Calculated properties

In experiments on Ni3Si2 (Cmc21), the formation enthalpy is -55.5 kcal/mol (298 K). We ran WC on Ni$_{3}$Si$_{2}$ (space group P-6m2) (remark: doubtful: it includes the strain energy of another functional's geometry) and found that its formation enthalpy is -0.49 eV per atom. When Sc$_{2}$VN$_{3}$ (space group P-3m1) ([11-20] axis strained uniaxially by +3.6%) is calculated with PET-OMAD-S (machine-learned potential), the strain energy is 15.23 meV atom⁻¹ and the uniaxial tensile stress (negative in compression) is 13.35 GPa. We ran DFT-PBEsol on HfO2 (space group P42/nmc) (+3% uniaxial strain along [001]) and found that its strain energy is 8.406 meV atom⁻¹ and its uniaxial tensile stress (negative in compression) is 8.266 GPa. We ran GFN1-xTB (tight binding) on ordered AgBr$_{0.5}$I$_{0.5}$ (space group C2/m) (+2.4% [010]/[100] shear strain) and found that its electron effective mass is 0.42 m₀. We ran DFT-PBEsol on ordered Ge$_{0.25}$Si$_{0.75}$O$_{2}$ (space group Immm) (uniaxial [010] strain of -4.5%, laterally clamped) and found that its calculated minimum direct band gap is 4.120 eV. When VZrC$_{2}$ (space group P4/mmm) (keeping the HfZrC$_{2}$ lattice) is calculated with DFT-r2SCAN, the net magnetic moment μ is 0.19 μB per atom. When unstrained ZnTe (cubic, F-43m) is measured, the band gap is 2.2 eV (298 K). We ran r2SCAN+D3(BJ) on ZnTe (space group F-43m) (under biaxial strain of -1% in the (001) plane) and found that its calculated band gap is 1.90 eV. We ran PET-OMAD-S (machine-learned potential) on ordered Cd$_{0.5}$Zn$_{0.5}$S (space group P3m1) ([11-20] axis strained uniaxially by +3%) and found that its strain energy is 3.673 meV atom⁻¹ and its uniaxial tensile stress (negative in compression) is 1.783 GPa. When ordered Nb$_{0.8}$Ta$_{0.2}$N (space group R-3m) is calculated with DFT-r2SCAN, the electronic density of states near the Fermi level (within about 0.2 eV) is 0.437 states/eV per atom. When orthorhombic Ca$_{2}$Si is calculated with DFT-r2SCAN, the lowest zone-centre optic mode frequency (negative when imaginary) is 93.31 cm-1. We ran DFT-PBE on Ni$_{4}$SiAs$_{8}$ (space group I4$_{1}$/a) and found that its formation enthalpy is -0.06 eV per atom. When HfS$_{3}$ (space group P2$_{1}$/m) ([001] axis strained uniaxially by -2%) is calculated with CHGNet 0.3.0+D3(BJ) (machine-learned potential), the strain energy is 0.839 meV atom⁻¹ and the uniaxial tensile stress (negative in compression) is -0.609 GPa. When ordered RbBr$_{0.5}$I$_{0.5}$ (space group P4/mmm) is calculated with DFT (LDA), the cell volume per atom is 33.9 Å³/atom. When TlGaBi$_{2}$ (space group P4/mmm) is calculated with PET-OMAD-S (machine-learned potential), the formation enthalpy is 0.05 eV per atom. When WCrAl$_{8}$ (space group C2/m) is calculated with DFT-PBEsol, the net magnetic moment μ is 0.09 μB per atom. We ran DFT-PBEsol on Ru$_{5}$CoSi$_{2}$Ge (space group Amm2) and found that its formation enthalpy is -0.24 eV per atom. When MnFe2 (space group C2/m) is calculated with MEAM (force field), the cell volume per atom is 12.0 Å³/atom. When InGaO$_{3}$ (space group R3c) (under biaxial strain of -3% in the (11-20) plane) is calculated with DFT-PBE, the electron effective mass is 0.18 m₀. We ran PET-MAD-S 1.6+D3(BJ) (machine-learned potential) on Bi$_{3}$SbTe$_{6}$ (space group R3m) (under biaxial strain of -0.5% in the (0001) plane) and found that its strain energy is 0.284 meV atom⁻¹ and its mean in-plane stress (negative in compression) is -0.268 GPa. When unstrained CrSb (P63/mmc) is measured, the ordered moment is 2.84 μB (for Cr, 290 K). When NiAs-type CrSb (space group P6$_{3}$/mmc) ([11-20] axis strained uniaxially by -1%) is calculated with DFT (LDA), the electronic density of states near the Fermi level (within about 0.2 eV) is 0.583 states/eV per atom, the average Fermi velocity is 4.572 10⁵ m/s, the spin polarization around the Fermi energy is 29.56 % and the highest spin moment of any atom is 2.979 μB. We ran DFT-HSE06 on layered perovskite LiLaNb$_{2}$O$_{7}$ (space group I-4m2) and found that its calculated minimum direct band gap is 3.330 eV. We ran DFT-PBE on In₈SeSTe₆ (space group Cmm2) (under uniaxial strain of +3% in the [001] direction) and found that its a-axis length is 7.102 Å, its unit-cell parameter b is 11.99 Å, its unit cell dimension c is 12.46 Å, its density ρ is 5.616 g/cm3, its average nearest-neighbor distance is 2.931 Å and its shortest Te nearest-neighbour distance is 2.849 Å. We ran PET-MAD-S 1.6 (machine-learned potential) on Mg$_{3}$Cd$_{3}$SeTe$_{5}$ (space group P3m1) ((10-10) in-plane biaxial strain of +3.6%, no out-of-plane cell relaxation) and found that its strain energy is 21.93 meV atom⁻¹ and its mean in-plane stress (negative in compression) is 2.719 GPa. Experiment gives CaCu2Si2 (I4/mmm) at ambient pressure a volume of 16.32 Å³/atom (diffraction). When CaCu2Si2 (space group I4/mmm) (at 8 GPa) is calculated with PET-OMat-S (machine-learned potential), the cell volume per atom is 15.1 Å³/atom.